Simulation summary

Hg₃MgS₃Se (No. 6) was studied in DFT-PBE, where its lattice constant a equals 6.931 Å, its lattice constant b equals 4.247 Å, its lattice constant c equals 7.308 Å, its density equals 6.185 g/cm³, its mean distance to the nearest neighbour equals 2.557 Å and its β of the conventional cell equals 90.00 °. antiferrodistortive TiSrO₃ was studied in DFT-PBEsol, where its lattice constant a equals 5.487 Å, its lattice constant c equals 7.809 Å, its density equals 5.184 g/cm³, its mean distance to the nearest neighbour equals 2.084 Å, its shortest distance from O to its first shell of neighbours equals 1.949 Å and its longest distance from O to its first shell of neighbours equals 1.952 Å. In the lab, TiSrO3 (I4/mcm) shows a = 5.507, c = 7.796 Å (50 K). In the lab, TiSrO3 (Pm-3m) shows a density of 5.13 g/cm³ (specific gravity). Within DFT-PBEsol, NaCl-type CaSe (ε_[111] = -1.2%, uniaxial) is found to have a lattice constant a of 5.866 Å, a density of 3.919 g/cm³, a mean distance to the nearest neighbour of 2.933 Å, a shortest distance from Ca to its first shell of neighbours of 2.933 Å, a longest distance from Ca to its first shell of neighbours of 2.933 Å and a mean transverse strain of 0.341 %. Measurements on unstrained CaSe (cubic, Fm-3m) find a density of 3.8 g/cm³ (298 K). Measurements on unstrained CaSe (rocksalt, Fm-3m) find a = 5.91 Å. Within DFT-r2SCAN, a freestanding sheet of HfS₃ is found to have a lattice constant a of 3.598 Å, a lattice constant b of 5.133 Å, a mean distance to the nearest neighbour of 2.324 Å, a height between the outermost atoms of 5.853 Å, a shortest distance from Hf to its first shell of neighbours of 2.578 Å and a longest distance from Hf to its first shell of neighbours of 2.721 Å. Within DFT-PBE, Nb₃HfO₈ (No. 71) ((001)-plane biaxial strain: -3%) is found to have a lattice constant a of 5.938 Å, a lattice constant b of 6.658 Å, a lattice constant c of 7.067 Å, a density of 6.956 g/cm³, a mean distance to the nearest neighbour of 2.003 Å and a shortest distance from O to its first shell of neighbours of 1.964 Å. Within DFT-PBE, tetragonal TiBaO₃ (No. 99) is found to have a lattice constant a of 3.991 Å, a density of 5.813 g/cm³, a mean distance to the nearest neighbour of 2.092 Å, a shortest distance from O to its first shell of neighbours of 1.823 Å and a longest distance from O to its first shell of neighbours of 2.005 Å. Experimentally, TiBaO3 (P4mm) has a = 3.995, c = 4.034 Å (tetragonal, phase stable 278-393 K) and a density of 6.02 g/cm³ (300 K). Within DFT-PBEsol, NbRuCo (Imma) (-1% biaxial strain in the (100) plane) is found to have a lattice constant a of 4.833 Å, a lattice constant b of 4.931 Å, a lattice constant c of 6.830 Å, a density of 10.32 g/cm³, a mean distance to the nearest neighbour of 2.550 Å and a shortest distance from Co to its first shell of neighbours of 2.417 Å. AlB₂N₃ (No. 194) (at 1.5 GPa) was studied in PBE+D3(BJ), where its lattice constant a equals 2.757 Å, its lattice constant c equals 19.47 Å, its density equals 2.347 g/cm³, its mean distance to the nearest neighbour equals 1.592 Å, its shortest distance from Al to its first shell of neighbours equals 1.592 Å and its longest distance from Al to its first shell of neighbours equals 1.592 Å. Al₂YN₃ (No. 36) was studied in DFT-PBEsol, where its lattice constant a equals 10.12 Å, its lattice constant b equals 5.747 Å, its lattice constant c equals 5.106 Å, its density equals 4.134 g/cm³, its mean distance to the nearest neighbour equals 1.948 Å and its shortest distance from Y to its first shell of neighbours equals 2.248 Å. CoTbSi (No. 62) was studied in DFT-PBE, where its lattice constant a equals 6.969 Å, its lattice constant b equals 4.213 Å and its lattice constant c equals 6.821 Å. Within PBE+U, V₂Ti₄Ba₃O₁₅ (No. 5) is found to have a lattice constant a of 16.79 Å, a lattice constant b of 3.974 Å, a lattice constant c of 9.692 Å and a β of the conventional cell of 102.4 °. SnTiPbSrO₆ (No. 160) (ε_[0001] = +1.5%, uniaxial) was studied in DFT-PBE, where its lattice constant a equals 5.682 Å, its lattice constant c equals 14.28 Å, its density equals 6.955 g/cm³, its mean distance to the nearest neighbour equals 2.132 Å, its shortest distance from Sr to its first shell of neighbours equals 2.803 Å and its longest distance from Sr to its first shell of neighbours equals 2.978 Å. Within DFT-PBEsol, Al₂RhCu (No. 123) (at 12 GPa) is found to have a lattice constant a of 2.906 Å, a lattice constant c of 5.808 Å, a density of 7.465 g/cm³, a mean distance to the nearest neighbour of 2.510 Å and a mean distance from the Cu site to its 8 nearest neighbours of 2.505 Å. Heusler Fe₂MnSi was studied in DFT-PBEsol, where its lattice constant a equals 5.520 Å, its density equals 7.688 g/cm³, its mean distance to the nearest neighbour equals 2.390 Å, its shortest distance from Si to its first shell of neighbours equals 2.390 Å and its longest distance from Si to its first shell of neighbours equals 2.390 Å. As measured, it has a = 5.663 Å (L2_1 full Heusler, 300 K, powder XRD). Within DFT-PBE, Ni₂LiNaO₄ (No. 12) ((001)-plane biaxial strain: +1%) is found to have a lattice constant a of 10.16 Å, a lattice constant b of 2.863 Å, a lattice constant c of 5.329 Å, a density of 4.565 g/cm³, a mean distance to the nearest neighbour of 2.001 Å and a shortest distance from Li to its first shell of neighbours of 2.210 Å. In₄Te₂SeS (No. 156) ((0001)-plane biaxial strain: +4.5%) was studied in PBE+D3(BJ), where its lattice constant a equals 4.334 Å, its lattice constant c equals 16.33 Å, its density equals 5.162 g/cm³, its mean distance to the nearest neighbour equals 2.760 Å, its shortest distance from S to its first shell of neighbours equals 2.650 Å and its longest distance from S to its first shell of neighbours equals 2.650 Å. Within DFT-PBEsol, ordered Hf₀.₅Ti₀.₅O₂ (No. 14) (ε_[100] = +2%, uniaxial) is found to have a lattice constant a of 5.710 Å, a lattice constant b of 4.673 Å, a lattice constant c of 5.645 Å, a density of 7.023 g/cm³, a mean distance to the nearest neighbour of 1.970 Å and a shortest distance from O to its first shell of neighbours of 1.943 Å. When unstrained Hf0.5Ti0.5O2 (Pbcn) is measured, the density is 7.21 g/cm³. Within DFT-PBE, TiSiO4 (Pmma) (+1.5% biaxial strain in the (001) plane) is found to have a lattice constant a of 5.565 Å, a lattice constant b of 5.760 Å, a lattice constant c of 7.841 Å, a density of 1.849 g/cm³, a mean distance to the nearest neighbour of 1.691 Å and a shortest distance from Si to its first shell of neighbours of 1.635 Å. Ga₂Al₂NP₃ (No. 160) was studied in DFT-PBEsol, where its lattice constant a equals 3.703 Å, its lattice constant c equals 36.50 Å, its density equals 3.452 g/cm³, its mean distance to the nearest neighbour equals 2.207 Å, its shortest distance from Ga to its first shell of neighbours equals 1.950 Å and its longest distance from Ga to its first shell of neighbours equals 2.347 Å. Hf₂LaNaO₆ (No. 38) (at 6 GPa) was studied in DFT-PBE, where its lattice constant a equals 8.200 Å, its lattice constant b equals 5.702 Å, its lattice constant c equals 5.735 Å, its density equals 7.616 g/cm³, its mean distance to the nearest neighbour equals 2.135 Å and its shortest distance from Na to its first shell of neighbours equals 2.539 Å. Y3Fe3Bi4 (Fdd2) was studied in DFT-PBE, where its lattice constant a equals 13.90 Å, its lattice constant b equals 14.04 Å and its lattice constant c equals 9.897 Å. A freestanding sheet of GaAl₂In₃Se₆ was studied in DFT-PBE, where its lattice constant a equals 6.806 Å, its mean distance to the nearest neighbour equals 2.573 Å, its height between the outermost atoms equals 5.145 Å, its shortest distance from Se to its first shell of neighbours equals 2.498 Å and its longest distance from Se to its first shell of neighbours equals 2.657 Å. hexagonal WN (No. 187) ((0001)-plane biaxial strain: -1.5%) was studied in DFT-PBEsol, where its lattice constant a equals 2.804 Å, its lattice constant c equals 2.915 Å, its density equals 16.55 g/cm³, its mean distance to the nearest neighbour equals 2.178 Å, its shortest distance from W to its first shell of neighbours equals 2.178 Å and its longest distance from W to its first shell of neighbours equals 2.178 Å. In experiments on unstrained WN (hexagonal, P-6m2), the density is 15940 kg/m³. In experiments on unstrained WN (simple hexagonal, P-6m2), a = 2.893, c = 2.826 Å (298 K). Within PBE+U, Co₄ZnMnO₈ (No. 216) is found to have a lattice constant a of 8.210 Å.